Q: What does PBEsol give for SrZn4S5 (space group R-3m) (remark: doubtful)?
A: The hole conductivity effective mass (directional harmonic mean) is 0.526 m0.

Q: What does PBEsol give for WTeMo2O12 (space group Imm2)?
A: The ΔEf is -1.57 eV per atom.

Task: estimate the GW (G0W0 from PBEsol) result for BVO₄ (space group I-4) (under 4 GPa pressure).
Answer: calculated direct gap Eg,dir 5.362 eV

Q: What does GW (G0W0 from PBE) give for rutile ZnF₂?
A: The calculated direct gap Eg,dir is 6.848 eV.
As measured, ZnF2 (P42/mnm) has a band gap of 7.0 eV.

Q: What does RPBE give for NaI (space group Fm-3m)?
A: The volume per atom is 37.3 Å^3/atom.
Experiment gives it a volume of 33.90 Å³/atom (diffraction).

Q: What does GFN1-xTB (tight binding) give for GaAl₂As₃ (space group P3m1)?
A: The modulus of rigidity (Hill average) is 28.54 GPa, the polycrystalline Young's modulus (Hill) is 74.44 GPa, the Poisson's ratio (Hill) is 0.304, the HV (empirical estimate) is 4.309 GPa, the vL (polycrystal) is 4.857 km s⁻¹ and the transverse sound velocity vt of the polycrystalline aggregate is 2.577 km s⁻¹.

Q: What does Buckingham (force field) give for rutile TiO₂ (space group P4₂/mnm) ((001) biaxial strain, ε = -0.75%)?
A: The total energy per atom referenced to zero strain is 1.642 meV/atom and the average of the two in-plane principal stresses (tension taken as positive) is -3.500 GPa.

Q: What does GLLB-SC give for theta-Al2O3 (space group C2/m) (+3% biaxial strain in the (001) plane, other dimensions held)?
A: The calculated direct gap Eg,dir is 7.564 eV.
As measured, unstrained Al2O3 (R-3c) has a band gap of 8.8 eV.

Q: What does PBE give for SnSi₅C₂ (space group Cm) ((001) biaxial strain, ε = -1.5%)?
A: The volume per atom is 16.3 Å^3/atom.

Task: estimate the PBE result for Se (space group Pmma).
Answer: bulk elastic modulus 21 GPa
In the lab, Se (phase not stated) shows a bulk modulus of 9.1 GPa (measurement temperature between 1 and 300 K).

Task: estimate the LDA result for Co₂Ni₂Cu (space group R3m).
Answer: density of states within about 0.2 eV of the Fermi energy 1.034 states/eV per atom, spin polarization near the Fermi level -67.80 % and largest atomic spin magnetic moment 1.620 μ_B

Q: What does PBE give for In₄Sb₃P (space group P-43m) (remark: without LO-TO splitting)?
A: The maximum zone-center phonon frequency (no LO-TO splitting) is 258 cm^-1.

Task: estimate the SCAN result for HfTiIr₂Si₄ (space group Pm).
Answer: calculated energy gap 0.00 eV

Q: What does PBEsol give for BaTaTe₃ (space group P6₃/mmc)?
A: The ΔEf is -0.82 eV per atom.

Q: What does PBEsol give for Sr₂HfTiO₆ (space group P4/mmm) (under 5 GPa pressure) (remark: doubtful)?
A: The hole conductivity effective mass (directional harmonic mean) is 1.241 m0.

Task: estimate the PBEsol result for SrTi2SnO6 (space group P4/mmm) (remark: doubtful).
Answer: electron effective mass 0.59 m0

Task: estimate the PBE result for BaSnHf2O6 (space group Pmm2).
Answer: a-axis lattice constant 4.176 Å, b lattice parameter 8.349 Å, unit-cell parameter c 4.201 Å, ρ 8.039 g/cm³ and average nearest-neighbor distance 2.172 Å

Task: estimate the PBEsol result for SnSi₄C₅ (space group P3m1) (uniaxially strained by +2% along [0001]).
Answer: calculated direct gap Eg,dir 2.232 eV

Q: What does PBEsol give for beta-Ge₃N₄ (initial symmetry P63/m)?
A: The ρ is 5.258 g/cm³, the average nearest-neighbor distance is 1.836 Å, the a-axis lattice constant is 8.051 Å, the unit-cell parameter c is 3.082 Å and the shortest distance between germanium and a neighbouring atom is 1.834 Å.
In experiments on Ge3N4 (P63/m), a = 8.032, c = 3.078 Å (β). In experiments on Ge3N4 (phase not stated), the density is 5.25 g/cm³ (300 K).

Q: What does r2SCAN give for Au₄NCl (space group I-4m2) (under 16 GPa pressure)?
A: The density of states within about 0.2 eV of the Fermi energy is 0.163 states/eV per atom.

Task: estimate the HSE06@PBE result for BaPbLaPO₆ (space group F-43m) ((001) biaxial strain, ε = +2%).
Answer: calculated energy gap 4.33 eV

Q: What does HSE06 give for Sr₂TiSnO₆ (space group I4/m) (+3% [001] uniaxial strain, lateral dimensions fixed)?
A: The calculated direct gap Eg,dir is 4.132 eV.

Task: estimate the LAK result for TiHfCN (space group Pm).
Answer: density of states within about 0.4 eV of the Fermi energy 0.282 states/eV per atom

Q: What does PBEsol give for CdZnSSe (space group Pmm2)?
A: The volume per atom is 23.4 Å^3/atom.

Task: estimate the Tersoff (force field) result for SiGe (space group Ama2) (uniaxially strained by -1.6% along [100]) (remark: without LO-TO splitting).
Answer: maximum zone-center phonon frequency (no LO-TO splitting) 508 cm^-1
When Si0.5Ge0.5 (diamond-type random alloy, Fd-3m) is measured, the highest zone-centre phonon is 490 cm⁻¹ (film, 300 K, Raman scattering).

Q: What does PET-OMat-S (machine-learned potential) give for Co₂GeS₂Se (space group P2₁) ((010) biaxial strain, ε = -2.4%)?
A: The volume per atom is 14.1 Å^3/atom.

Q: What does HSE06 give for PaOBr₃ (space group C2/m) (+1.2% shear, axes [100] and [010])?
A: The calculated energy gap is 3.15 eV.

Q: What does PBE give for a sheet of GeSb2SeTe3 (+3.6% uniaxial strain in its plane, at right angles to a shortest lattice vector, other dimensions held) (remark: doubtful)?
A: The EA is 5.52 eV.

Task: estimate the PET-MAD-S 1.6 (machine-learned potential) result for NbW₂ (space group I4/mmm) ((001) biaxial strain, ε = -1.6%) (remark: without LO-TO splitting).
Answer: maximum zone-center phonon frequency (no LO-TO splitting) 232 cm^-1

Task: estimate the AM05 result for InAuSb₂ (space group C2/m).
Answer: ΔEf 0.02 eV per atom

Task: estimate the r2SCAN+SOC result for AlBP₂ (space group P-6m2) (remark: doubtful: it includes the strain energy of another functional's geometry).
Answer: ΔEf 0.35 eV per atom

Q: What does PBEsol give for ZrSiN₂O (space group Cc)?
A: The ΔEf is -1.90 eV per atom.